DFT results

* Cs2PbGe (I-42d): r2SCANh computed band gap 1.3 eV
* Mg2SiSe4 (I-4): DD-r2SCANH with spin-orbit coupling computed band gap 3.9 eV
* AgZn2GaTe4 (I-42m): HSE06 computed band gap 1.7 eV
* Sc2Se3 (R-3m): HSE06 computed band gap 2.1 eV [experiment: Sc2Se3 (Fddd): band gap = 2.13 eV]
* SmRh3O6 (C2/m): HSE06 (remark: 4f levels left out) computed band gap 3.3 eV
* K2PdH6 (Fm-3m): HSE06 computed band gap 4.4 eV
* AgSi2As3 (Cmc21): HSE06+D3 computed band gap 1.4 eV
* IrPTe (P2_13): HSE06 computed band gap 1.6 eV
* hexagonal barium monoaluminate (P6_3): HSE06 computed band gap 5.8 eV [experiment: optical gap = 6.5 eV (roughly, at 10 K, by ultraviolet excitation spectroscopy, on a powder)]
* NaBiSe2 (R-3m): r2SCAN+rVV10 computed band gap 1.4 eV
* Mg6MnS8 (Fm-3m): HSE06 computed band gap 1.3 eV
* Cu2AuTaTe4 (P-42m): r2SCANh computed band gap 1.6 eV
* ScAsSe3 (Pnma): HSE06 computed band gap 1.6 eV
* AuInO2 (R-3m): r²SCAN computed band gap 0.3 eV
* CsTa(BO3)2 (R-3m): HSE06 computed band gap 4.5 eV
* SrSc2O4 (Pnma): SCAN computed band gap 4.0 eV